compound	symmetry	system	method	remark	result	observed
SnGe$_{2}$STe$_{2}$	P3m1	pressure: 4 GPa	PET-OMAD-S (machine-learned potential)	-	volume 23.5 Å³/atom	-
LiAlCl4	I-4	-	RPA@r²SCAN	-	formation energy -1.93 eV/atom	-
Ti-Ni-Ag compound TiNiAg	I4mm	-	HSE12s	without LO-TO splitting	highest zone-center phonon frequency 265 cm-1	-
Ir-Pd-Zn compound Ir$_{2}$PdZn$_{3}$	Cmmm	-	DFT-HSE06	without LO-TO splitting	highest zone-center phonon frequency 231 cm-1	-
In$_{2}$O$_{3}$ (indium oxide)	R$\bar{3}$	under +0.75% shear between [11$\bar{2}$0] and [1$\bar{1}$00]	evGW0@PBEsol	-	calculated smallest direct gap 2.497 eV	unstrained In2O3 (cubic bixbyite, Ia-3): band gap = 2.7 eV (single crystal, photoemission)
AlCrH6	#148	-	PBEsol+U	-	mean electron effective mass 0.68 m_e	-
Mo-Ru-Ni compound Mo$_{2}$RuNi	P4/mmm	-	MACE-MPA-0 (machine-learned potential)	-	volume 14.0 Å³/atom	-
NbCu	P4/mmm	-	PET-OMat-S (machine-learned potential)	-	volume 15.2 Å³/atom	-
Mg$_{2}$Si$_{2}$GeO$_{8}$	C2	-	sX-LDA	-	calculated band gap 6.05 eV	-
rock salt lead selenide	-	(110) biaxial strain, ε$_{∥}$ = +2.4%, ε$_{⊥}$ = 0	DFT-PBEsol	without LO-TO splitting	highest zone-center phonon frequency 38 cm-1	unstrained PbSe (Fm-3m): zone-centre TO phonon = 44 cm⁻¹ (300 K)
Zr-Ru-Fe-Sn compound ZrRuFeSn	F$\bar{4}$3m	uniaxially strained by +2.4% along [110]	DFT-HSE06	-	calculated smallest direct gap 1.120 eV	-
alpha-W2C	P-3m1	-	DFT-HSE06	-	volume 12.4 Å³/atom	-
OBr$_{2}$	I4$_{1}$/amd	-	HSE06+D3(BJ)	without LO-TO splitting	highest zone-center phonon frequency 633 cm-1	-
Sn3Si2C3	Fmm2	-	DFT-r2SCAN	-	density of states within about 0.2 eV of the Fermi level 0.507 states/eV per atom	-
Zr2InC	R3m	-	HSEsol	without LO-TO splitting	highest zone-center phonon frequency 602 cm-1	-
Zr$_{3}$Ti$_{3}$MgSe$_{2}$ (zirconium titanium magnesium selenide)	P$\bar{6}$2m	-	SevenNet-0 (machine-learned potential)	-	elastic constant C44 36.75 GPa; Poisson's ratio (Hill average) 0.402; longitudinal speed of sound in a polycrystal 4.705 km/s; transverse speed of sound in a polycrystal 1.907 km/s; elastic Debye temperature 242.5 K	-